C4H12N2O10P2V2 (P21/c): calculated and measured properties

Volume. Calculations give 8.88 Å³/atom with r²SCAN+U+rVV10. In the lab it is 9.08 Å³/atom (293 K, diffraction).